Simulation summary

* lithium copper oxide (Li$_2$CuO$_2$) (space group Immm, No. 71), F$_{\mathrm{O}}$, 25% F doping: GGA-PBE (remark: doubtful) total spin magnetic moment of the cell 1 μB, maximum site-projected spin moment 0.324 μB
* WNbTe4 (space group P-6m2), neutral native Nb interstitial (Nb(i)), 24-atom cell, chemical potentials of the pure elements: MACE-MPA-0 (machine-learned potential) (remark: doubtful: it includes the strain energy of another functional's geometry) formation energy E$_f$ 1.84 eV
* barium magnesium antimonide (BaMg$_2$Sb$_2$) (space group P4/nmm, No. 129): PET-OMat-S (machine-learned potential) formation energy -0.61 eV atom⁻¹
* In$_2$AlNP$_2$ (space group P3m1, No. 156), (11$\bar{2}$0) slab, slab thickness = 7.7 Å: HSEsol computed minimum direct energy gap 1.617 eV
* Si$_3$GeC$_2$O$_4$ (space group C2, No. 5), 2D form, 2-layer stack: HSE06@PBE computed bandgap 2.98 eV
* titanium niobium nitride (TiNbN$_2$) (space group I4$_1$/amd, No. 141), (001) slab, slab thickness = 6.4 Å: optB88-vdW (remark: doubtful: it includes the strain energy of another functional's geometry) specific surface energy 1.62 J m-2
* GeSi$_2$ (space group P3m1, No. 156), (11$\bar{2}$0) slab, H-terminated 7.8 Å slab: SevenNet-l3i5 (machine-learned potential) surface energy referenced to the bulk and molecular H$_2$ 0.232 J m-2
* t-HfO$_2$: RPBE computed minimum direct energy gap 4.867 eV [observed: HfO2 (monoclinic, P21/c): smallest direct gap = 5.61 eV (powder, 300 K, diffuse reflectance)]
* Sb$_2$SeTe$_2$ (space group R3m, No. 160), 2D form, 1L: PBE+D3(BJ)+SOC (remark: doubtful) ionization potential (IP) 5.33 eV
* δ-GaSe (space group P6$_3$mc, No. 186), 2D form, 1L: PBE+D4 cleavage energy 0.35 J m-2
* Al2In2AsSb3 (space group Amm2): GGA-PBEsol average nearest-neighbor distance around In (CN = 4) 2.761 angstrom
* InGaO3 (space group Cm): GGA-PBEsol average nearest-neighbor distance around In (CN = 4) 2.090 angstrom
* potassium lanthanum titanium oxide (KLaTi$_2$O$_6$) (space group I$\bar{4}$2m, No. 121), (100) slab, slab thickness = 10.9 Å: GGA-PBEsol average nearest-neighbor distance 1.988 angstrom, slab thickness d between the centres of the outermost atoms 10.24 angstrom, minimum distance between any two atoms 1.767 angstrom
* HfTeS$_2$, 2D form: LDA density of states within about 0.4 eV of the Fermi energy 0.115 states/eV per atom
* CaSiO$_3$ (space group R$\bar{3}$c, No. 167): PBEsol+D3 formation energy -2.86 eV atom⁻¹ [observed: CaSiO3 (phase not stated): formation enthalpy = -1634.9 kJ/mol (single crystal, 298 K)]
* B20 CoGe (space group P213): PET-OMat-S (machine-learned potential) atomic volume 12.5 A^3/atom
* Fe2O3 (space group R-3c), (10-11) surface, 7.8 Å film: GGA-PBEsol net magnetization 0.79 μB per atom
* GaAlN2 (space group P3m1), neutral Al-on-Ga antisite, 36-atom cell, from the pure elements: TPSS (remark: doubtful: it includes the strain energy of another functional's geometry) formation energy E$_f$ -2.01 eV
* CuAu-type In$_{0.5}$Ga$_{0.5}$P: PW91 computed bandgap 0.71 eV [observed: In0.5Ga0.5P (alloy, F-43m): band gap = 1.9 eV (298 K, direct, random alloy (disordered Ga/In))]
* ordered Mg$_{0.75}$Cd$_{0.25}$O (space group Pm$\bar{3}$m, No. 221): GGA-PBEsol volumetric mass density 4.875 g/cm3, average nearest-neighbor distance 2.198 angstrom, lattice parameter along the a axis 4.396 angstrom, average nearest-neighbor distance around Cd (CN = 6) 2.198 angstrom, average nearest-neighbor distance around Mg (CN = 6) 2.198 angstrom
* HfNbCN (space group R3m, No. 160), (11$\bar{2}$0) slab, slab thickness = 7.9 Å: r²SCAN vacuum work function 3.31 eV
* body-centered cubic Mo, W$_{\mathrm{Mo}}$, sublattice concentration 1/32: LAK (remark: doubtful: it includes the strain energy of another functional's geometry) substitution energy E$_{sub}$ 0.01 eV
* ordered GaAs$_{0.875}$Sb$_{0.125}$ (space group Cm, No. 8): GGA-PBEsol lattice parameter along the a axis 7.033 angstrom, b-axis length 4.062 angstrom, c-axis length 26.69 angstrom
* beta-HGaO$_2$: PBE0 computed width of the largest electronic gap close to E$_F$ 5.927 eV, computed energy gap between occupied and unoccupied states 5.927 eV [observed: HGaO2 (Pnma): band gap = 4.9 eV (nanostructure, UV-vis absorption)]